Calculated properties

Crystal & Symmetry & System & measured & Functional & Remark & Highest Γ-point phonon frequency [1/cm] \\
\hline
SiF4 & I-43m & at 8 GPa & - & r2SCAN+D3(BJ) & without LO-TO splitting & 992 \\
CuRuTi₂ & Fm3̄m & - & - & BEEF-vdW & without LO-TO splitting & 243 \\
D022 VPt3 & I4/mmm & +0.75% uniaxial strain along [110] & - & r2SCAN & without LO-TO splitting & 192 \\
Ir₂Si & Fm3̄m & - & - & PBEsol & without LO-TO splitting & 393 \\
Mg2Si & Fm-3m & at 6 GPa & Mg2Si (Fm-3m) at ambient pressure: highest zone-centre phonon 267 cm⁻¹ (at 300 K) & r2SCAN & without LO-TO splitting & 332 \\
AlB3PAs3 & Pm & - & - & HSE06 & without LO-TO splitting & 698 \\
AlGa₂In₃N₆ & Pmm2 & - & - & r2SCAN & without LO-TO splitting & 709 \\
Cu₂S₄V & P4̄2m & - & - & r2SCAN+D3(BJ) & without LO-TO splitting & 474 \\
BrNa & P4₂/mnm & - & BrNa (Fm-3m): highest zone-centre phonon 135 cm⁻¹ (film, far-infrared transmission) & r2SCAN & without LO-TO splitting & 188 \\
Rh2O3(II)-type In₂O₃ & - & -1.5% uniaxial strain along [010] & unstrained In2O3 (cubic bixbyite, Ia-3): highest zone-centre phonon 636.2 cm⁻¹ (single crystal, 10 K, Raman spectroscopy) & r2SCAN & without LO-TO splitting & 622 \\
GaInS₂Se & Cm & +2.25% biaxial strain in the (001) plane, other dimensions held & - & PBEsol & without LO-TO splitting & 314 \\
AsIn₄P₃ & Cm & - & - & r2SCAN & without LO-TO splitting & 323 \\
L12 CrPt₃ & Pm3̄m & -1.5% biaxial strain in the (001) plane & - & r2SCAN & without LO-TO splitting & 221 \\
GeSiSn & P3̄m1 & +3.6% shear strain between [11-20] and [1-100] & - & r2SCAN & without LO-TO splitting & 426 \\
Ru6ZnSi & P4/mmm & on the lattice of Fe6ZnSi & - & PBEsol & doubtful: it relaxed to a cell whose proportions differ from the given one's by over 8%; without LO-TO splitting & 425 \\
Sr3SSe2 & P-3m1 & - & - & PBEsol & without LO-TO splitting & 231 \\
AsClSe & C2/m & at 1 GPa & - & PET-MAD-S 1.6+D3(BJ) (machine-learned potential) & without LO-TO splitting & 275 \\
Al3B2P4Sb & R3m & on the lattice of Al3B2As4Sb & - & MACE-MPA-0 (machine-learned potential) & without LO-TO splitting & 591 \\
BNi₂ & I4/mcm & at 6 GPa & - & HSE06 & without LO-TO splitting & 482 \\
Nb₃Ni₂Ta & Fmm2 & - & - & SevenNet-l3i5 (machine-learned potential) & without LO-TO splitting & 329 \\
CdPd₂Zr & Fm3̄m & - & - & r2SCAN & without LO-TO splitting & 167 \\
Ba₁₀CaLa & I4/mmm & +2% biaxial strain in the (100) plane, other dimensions held & - & r2SCAN & without LO-TO splitting & 106 \\
C₂CsPdRb & P3m1 & - & - & PET-OMAD-S (machine-learned potential) & without LO-TO splitting & 1817 \\
Sc3AlSi2 & Immm & - & - & HSE06 & without LO-TO splitting & 378 \\
MnFe2ZnN & P4/mmm & +2% biaxial strain in the (110) plane, other dimensions held & - & r2SCAN & without LO-TO splitting & 690 \\
NbSi₂Ti₂ & P4/mbm & +1.5% uniaxial strain along [110] & - & PBEsol & without LO-TO splitting & 473 \\
GePtY₂ & Amm2 & - & - & PET-OMat-S (machine-learned potential) & without LO-TO splitting & 191 \\
Ge₂NiRuSr & I4̄m2 & - & - & MACE-MPA-0 (machine-learned potential) & without LO-TO splitting & 234 \\
InB3Sb2As2 & Amm2 & - & - & MACE-MPA-0 (machine-learned potential) & without LO-TO splitting & 453 \\
Al₂AsIn₂P₃ & P4̄m2 & - & - & HSE06 & without LO-TO splitting & 425 \\
ilmenite-type NiO₃Ti & - & - & highest zone-centre phonon 705 cm⁻¹ (powder, Raman spectroscopy) & PBEsol & not the ground state; without LO-TO splitting & 659 \\
F₆Se & Im3̄m & at 8 GPa & - & HSE06+D3 & without LO-TO splitting & 801 \\